First-principles data

Mn₂FeAs in F-43m, +0.5% strain applied along the [111] axis by DFT-PBEsol => lattice parameter a 5.641 Å, density 8.905 g/cm3, mean NN distance 2.439 Å, shortest bond length from As to its first coordination sphere 2.438 Å, largest As–ligand distance in the first coordination shell 2.456 Å, average transverse strain -0.135 %
NiAu₈ in I4/mmm, -1% strain applied along the [100] axis by PET-OMat-S (machine-learned potential) => E(ε) − E(0) 0.143 meV/atom, longitudinal stress in uniaxial tension (+) or compression (−) -0.278 GPa
KAuSe₂O₈ in P-1 by MACE-MPA-0 (machine-learned potential) => formation energy per atom -0.88 eV/atom
AsCl₃ in R-3 by MACE-MPA-0+D3(BJ) (machine-learned potential) (remark: without LO-TO splitting) => highest optical phonon frequency at Γ 390 cm^-1
Ti₃AlC₂ in P6₃/mmc, biaxially strained by -2% in the (11-20) plane by DFT (r2SCAN) => mean atomic volume 12.3 A^3/atom
BaSe2Te in P-421m by hybrid DFT (HSE06) => density 5.845 g/cm3, mean NN distance 2.779 Å, lattice parameter a 7.549 Å, cell length c 4.217 Å, ⟨d⟩ from the Te site to its 2 NNs 2.559 Å
Co₂Ni₃Al₃ in Amm2, external pressure of 2.5 GPa by BEEF-vdW => calculated bandgap 0.00 eV
Mo₃Co₃Ru in R3m, external pressure of 8 GPa by DFT-PBEsol => calculated bandgap 0.00 eV
SbAlB2P4 in P3m1 by TASK => DOS near EF (about ±0.2 eV) 0.205 states/eV per atom
RhGeS in P2₁/c by DFT-PBEsol (remark: doubtful: the gap is so narrow that the bands may be crossed or inverted) => calculated lowest direct bandgap 0.538 eV
KYbSe2 in P63/mmc by PET-OMat-S (machine-learned potential) => mean atomic volume 28.7 A^3/atom; vs experiment: KYbSe2 (R-3m): volume 27.68 Å³/atom (293 K, diffraction)
LuNi₄Cu₃O₁₂ in Im-3 by SevenNet-0 (machine-learned potential) => lowest zone-center optical phonon frequency (negative if imaginary) 81.07 cm^-1
Ba3MgTa2O9 in P-3m1, at 6 GPa by HISS => calculated lowest direct bandgap 5.913 eV, orientationally averaged effective hole mass (harmonic average) 1.191 m_e
ordered Hf₀.₂Ti₀.₈N in I4/mmm by rev-vdW-DF2 (remark: doubtful: it includes the strain energy of another functional's geometry) => formation energy per atom -1.99 eV/atom
HfTa₃Nb₄ in Cmmm by MACE-MPA-0 (machine-learned potential) => bulk modulus 150 GPa
PbMg₂Cl₆ in P-31m, under +2.25% shear between [1-100] and [11-20] by HSE12s => threshold energy for strong absorption (10 per micrometer) 5.328 eV, spectral reflectance at 589 nm 9.282 %, RI at 589 nm 1.876, k (589 nm) 0.000, RI at 193 nm 2.506, k (193 nm) 0.868
2H-AgAlO₂, under +3.6% shear between [11-20] and [1-100] by DFT-PBEsol => me* 0.49 m_e
TaTi₂O₆ in P312 by hybrid DFT (HSE06) => largest on-site spin moment 0.806 μ_B
FeNi₆ in R-3m by DFT-PBEsol => formation energy per atom 0.00 eV/atom
PuSe₂ in P4/nmm, biaxially strained by +1.5% in the (001) plane by DFT (r2SCAN) => magnetic moment per atom 1.63 Bohr magnetons per atom
Mn2MoSeTe5 in Cm by PET-OMat-S (machine-learned potential) (remark: doubtful: it includes the strain energy of another functional's geometry) => formation energy per atom -0.15 eV/atom
C14H8Se2 in P21/c, -1% biaxial strain in the (100) plane by B3PW91 => calculated bandgap 3.56 eV
Hg₂Zn₃S₂Te₃ in R3m, under uniaxial strain of +3% in the [1-100] direction, other dimensions fixed by DFT (r2SCAN) => E(ε) − E(0) 5.440 meV/atom, longitudinal stress in uniaxial tension (+) or compression (−) 2.105 GPa
Co₂Ag₂Ir₃ in Cm by DFT-PBEsol => shortest bond length from Ir to its first coordination sphere 2.500 Å, largest Ir–ligand distance in the first coordination shell 3.097 Å
UWB4 in Cmmm by AM05+SOC => DOS near EF (about ±0.4 eV) 0.801 states/eV per atom, maximum absolute local orbital moment 0.100 μ_B
PuIr₂Si₂ in P4/nmm by DFT-PBEsol (remark: not the ground state) => lattice parameter a 4.089 Å, cell length c 9.840 Å, density 13.82 g/cm3, mean NN distance 2.532 Å, shortest bond length from Si to its first coordination sphere 2.368 Å, largest Si–ligand distance in the first coordination shell 2.414 Å
Ag3PO4 in P-43n, +2.25% biaxial strain in the (001) plane by DFT (r2SCAN) => calculated lowest direct bandgap 0.640 eV
HfCr₄Ga₃ in P4/mmm by DFT-PBEsol => density 8.712 g/cm3, mean NN distance 2.614 Å, lattice parameter a 3.081 Å, cell length c 11.96 Å, mean distance between the Ga site and its first-shell neighbors 2.758 Å
MgTaAu6 in P4/mmm by SevenNet-0 (machine-learned potential) => lowest zone-center optical phonon frequency (negative if imaginary) 45.24 cm^-1
Ge in P43212, -1.5% biaxial strain in the (100) plane by DFT (r2SCAN) => threshold energy for strong absorption (10 per micrometer) 1.400 eV, spectral reflectance at 589 nm 58.99 %, RI at 589 nm 6.361, k (589 nm) 2.804, RI at 193 nm 0.906, k (193 nm) 2.544; vs experiment: unstrained Ge (Fd-3m): refractive index 4 (rounded)
Cd3STe2 in Imm2, -3% biaxial strain in the (001) plane by DFT (LDA) (remark: doubtful) => orientationally averaged effective hole mass (harmonic average) 0.119 m_e
Bi₂TaPO₈ in P2/c by DFT (r2SCAN) => mean atomic volume 14.4 A^3/atom